Computed values

Q: What does PBEsol give for Ti3O (R32) (at 8 GPa)?
A: The volume is 12.7 Å³/atom.
Measurements on Ti3O (P-31c) at ambient pressure find a volume of 13.72 Å³/atom (diffraction).

Q: What does CAM-B3LYP give for tetragonal SnGeSi6 (No. 82) (ε_biax = -1.2% in the (100) plane)?
A: The theoretical band gap is 3.48 eV.